Crystal  Space group  Case  Theory  Remark  Highest-frequency Γ mode without LO–TO splitting [cm-1]  measured
As1 In2 Sb1  P-4m2  -  PBE+D4  without LO-TO splitting  198  -
YB6  Pm-3m  -  PET-OMAD-S (machine-learned potential)  without LO-TO splitting  1352  -
TaIrO4  Pmn21  -  SevenNet-0 (machine-learned potential)  without LO-TO splitting  680  -
Ga1 In2 N4 Y1  I4/mmm  -  MACE-MPA-0 (machine-learned potential)  without LO-TO splitting  523  -
AgCuO  Cmme  +3.6% uniaxial strain along [001]  PBE+D3  without LO-TO splitting  642  -
cotunnite-type BaI2  -  +4.5% equibiaxial strain in (001), other strain components zero  DFT (PBE)  without LO-TO splitting  95  -
TiGe  F-43m  -  PET-MAD-S 1.6 (machine-learned potential)  without LO-TO splitting  255  -
As5 Ga8 In2 Sb5  Cm  -  PET-OMat-S (machine-learned potential)  without LO-TO splitting  240  -
cubic double perovskite Ba2YNbO6  -  ε_biax = +0.5% in the (111) plane  PET-MAD-S 1.6+D3(BJ) (machine-learned potential)  without LO-TO splitting  789  unstrained Ba2YNbO6 (Fm-3m): highest zone-centre phonon = 806 cm⁻¹ (powder, Raman)
Mg1 Pb1  P4/mmm  -  SevenNet-0 (machine-learned potential)  doubtful: it relaxed to a cell whose proportions differ from the given one's by over 8%; without LO-TO splitting  133  -
Sb7 Sn1  R-3  -  PET-MAD-S 1.6 (machine-learned potential)  without LO-TO splitting  127  -
PbAl2HfO6  P4/mmm  at 6 GPa  PET-OMAD-S (machine-learned potential)  without LO-TO splitting  872  -
Ti2AlN3  C2/m  -  PET-OMat-S (machine-learned potential)  without LO-TO splitting  640  -
B2 MgAu  Pm-3m  -  DFT (PBEsol)  without LO-TO splitting  206  -
cubic SrSnO3  Pm-3m  -  PW91  without LO-TO splitting  659  -
Ta2WN3  P-62m  -  MACE-MPA-0 (machine-learned potential)  without LO-TO splitting  490  -